| crystal | space group | case | functional | remark | V/N [Å3/atom] | observed |
|---|---|---|---|---|---|---|
| orthorhombic Cu₂GeSSe₂ | Cmc2₁ | biaxial ε∥ = +2.4%, (010) plane | DFT (r2SCAN) | - | 21.0 | - |
| cubic IrPdSi | F4̄3m | - | SOGGA | - | 14.6 | - |
| YCrO3 | R-3c | - | hybrid DFT (HSE06) | not the ground state | 10.9 | - |
| Sn4Si3C | P3m1 | +2.25% biaxial strain in the (0001) plane | GAM | - | 26.3 | - |
| Au5Sn | R32 | - | r2SCAN+D3(BJ)-ATM+SOC | - | 18.0 | volume = 17.88 Å³/atom (diffraction) |
| tetragonal Ir₂CdAl | P4/mmm | - | hybrid DFT (HSE06) | - | 14.9 | - |
| Ga2InAsSb2 | Imm2 | - | DFT (PBEsol) | - | 28.4 | - |
| rhombohedral SrPb₃S₄ | R3̄m | uniaxial strain ε = +0.5% along [11̄00] | Hartree-Fock+SOC | - | 29.7 | - |
| L12 Fe3Ga | Pm-3m | +2% biaxial strain in the (001) plane | DFT (LDA) | - | 11.3 | unstrained Fe3Ga (Pm-3m): volume = 12.45 Å³/atom (diffraction) |
| hexagonal MoN₂ | P6̄m2 | - | PET-MAD-S 1.6 (machine-learned potential) | - | 9.3 | - |
| trigonal AuSnSb | P3m1 | - | hybrid DFT (HSE06) | - | 24.9 | - |
| monoclinic GaAlO₃ | P2₁/m | - | DFT (r2SCAN) | - | 10.6 | - |
| trigonal ordered Sc₀.₂₅Ga₀.₂₅Al₀.₅N | P3m1 | - | DFT (LDA) | - | 11.4 | - |
| orthorhombic TaW₅ | Cmmm | uniaxial strain ε = -2.4% along [001] | r2SCAN+D3(BJ) | - | 15.9 | - |
| monoclinic Zn₂Sn₂GeO₈ | C2 | - | MACE-MPA-0+D3(BJ) (machine-learned potential) | - | 12.0 | - |
| trigonal ScIn₂N₃ | P3̄m1 | biaxial ε∥ = -1.5%, (0001) plane | SOGGA | - | 11.8 | - |
| orthorhombic Rb₂PdSe₂ | Immm | - | SevenNet-l3i5 (machine-learned potential) | - | 30.7 | - |
| cubic Ca₂YAuO₆ | Fm3̄m | - | DFT (LDA) | - | 13.2 | - |
| tetragonal Cs₂TeCl₄I₂ | I4/mmm | - | DFT (LDA) | - | 33.2 | - |
| Cu2Sc2STe3 | C2 | +1.5% biaxial strain in the (100) plane | r2SCANh+SOC | - | 23.9 | - |
| orthorhombic ordered Cd₀.₂Hg₀.₆Zn₀.₂Se | Imm2 | pressure: 4 GPa | Stillinger-Weber (force field) | - | 25.2 | - |
| tetragonal GeSe₂ | I4₁/amd | - | DFT (PBEsol) | - | 20.9 | - |
| cubic Ba₂LaPdO₆ | Fm3̄m | - | vdW-DF3-opt1 | - | 15.5 | - |
| tetragonal AgAlTe₂ | P4̄m2 | - | DFT (PBEsol) | - | 29.9 | AgAlTe2 (I-42d): volume = 29.31 Å³/atom (diffraction) |
| greenockite (CdS) | - | - | DFT (PBEsol) | - | 24.7 | volume = 25.12 Å³/atom (diffraction) |
| triclinic AlPS₃Se | P1 | - | SevenNet-l3i5 (machine-learned potential) | - | 24.4 | - |
| cubic Sc₃FeO | Pm3̄m | - | DFT (LDA) | - | 15.0 | - |
| Ag2CdGeS4 | I-42m | +1% uniaxial strain along [100] | PBEsol+D3(BJ) | - | 22.0 | - |
| NbRu3Si4 | R3 | - | MACE-MPA-0 (machine-learned potential) | - | 13.7 | - |
| orthorhombic IrNiCu₂ | Pmm2 | - | PET-OMat-S (machine-learned potential) | - | 12.4 | - |
| tetragonal Ge₅C | I4̄m2 | - | DFT (r2SCAN) | - | 18.8 | - |
| tetragonal CaZnGe | P4/nmm | - | r2SCAN-L | - | 20.9 | - |